Calculated properties

Cu$_{2}$P$_{2}$Zr in P$\bar{3}$m1; PBEsol; bulk modulus B$_{0}$ 145 GPa
BeGeP$_{2}$ in I$\bar{4}$2d; PET-OMAD-S (machine-learned potential); bulk modulus B$_{0}$ 86 GPa
Al$_{3}$GaRu$_{6}$W$_{2}$ in I4mm; PBEsol; bulk modulus B$_{0}$ 247 GPa
Cd$_{2}$HgTe$_{6}$Zn$_{3}$ in P3m1; Stillinger-Weber (force field); bulk modulus B$_{0}$ 48 GPa
MoS$_{2}$Se$_{2}$V in P$\bar{6}$m2; rVV10; bulk modulus B$_{0}$ 50 GPa
Cr$_{2}$Ni$_{9}$W in P$\bar{3}$m1; MACE-MPA-0 (machine-learned potential); bulk modulus B$_{0}$ 199 GPa
As$_{3}$Cd$_{2}$SbSn$_{2}$ in C2; PET-OMAD-S (machine-learned potential); bulk modulus B$_{0}$ 50 GPa
IrMoNbZr in F$\bar{4}$3m; PBEsol; bulk modulus B$_{0}$ 227 GPa
K$_{4}$Li$_{4}$SeTe$_{3}$ in Pm; PET-OMAD-S (machine-learned potential); bulk modulus B$_{0}$ 22 GPa
Cu$_{2}$GeMgTe$_{4}$ in I$\bar{4}$; PET-MAD-S 1.6 (machine-learned potential); bulk modulus B$_{0}$ 48 GPa
Ru2Ga3 in I4/mmm; MACE-MPA-0 (machine-learned potential); bulk modulus B$_{0}$ 175 GPa
InPt$_{2}$Sn in P4/mmm; PBEsol; bulk modulus B$_{0}$ 152 GPa
Cu$_{2}$NbTa$_{3}$W$_{2}$ in Pmm2; PBEsol; bulk modulus B$_{0}$ 221 GPa
Sn3HgS4 in Cmmm; r2SCAN; bulk modulus B$_{0}$ 62 GPa
WC-type BOs; PET-OMAD-S (machine-learned potential); bulk modulus B$_{0}$ 348 GPa; vs lab value: bulk modulus 431 GPa (powder)
GaHfV in P4/nmm; PBEsol; bulk modulus B$_{0}$ 153 GPa
Sb2AlP2As in P-3m1; PET-OMAD-S (machine-learned potential); bulk modulus B$_{0}$ 83 GPa
GaIn$_{3}$Sb$_{4}$ in P$\bar{4}$m2; PET-OMAD-S (machine-learned potential); bulk modulus B$_{0}$ 42 GPa
B3As2Sb in P3m1; PBEsol; bulk modulus B$_{0}$ 125 GPa
CoPdNi4 in Cmmm; EAM (force field); bulk modulus B$_{0}$ 169 GPa
CuHf$_{2}$Sb$_{3}$ in P$\bar{4}$m2; PBEsol; bulk modulus B$_{0}$ 107 GPa
Hf3STe5 in P3m1; r2SCAN+rVV10; bulk modulus B$_{0}$ 28 GPa
Li3PSe4 in Pmn21; PBEsol; bulk modulus B$_{0}$ 27 GPa
C$_{2}$HfSc$_{2}$ in Immm; MACE-MPA-0 (machine-learned potential); bulk modulus B$_{0}$ 137 GPa
Ba4N2FI in R-3m; HSE06; bulk modulus B$_{0}$ 43 GPa
BaPdPO6 in P312; SevenNet-0 (machine-learned potential); bulk modulus B$_{0}$ 95 GPa
CuPtY$_{2}$ in Amm2; PBEsol; bulk modulus B$_{0}$ 94 GPa
CaCo$_{2}$PSi in I4mm; HSE06; bulk modulus B$_{0}$ 136 GPa
B$_{2}$CoW$_{2}$ in Immm; PET-OMAD-S (machine-learned potential); bulk modulus B$_{0}$ 321 GPa
CaGeSi in Imma; PET-OMAD-S (machine-learned potential); bulk modulus B$_{0}$ 60 GPa
TiMoCN in Pmm2; PBEsol; bulk modulus B$_{0}$ 305 GPa
GaHf$_{2}$In$_{3}$Pd$_{6}$ in Cmmm; PBEsol; bulk modulus B$_{0}$ 144 GPa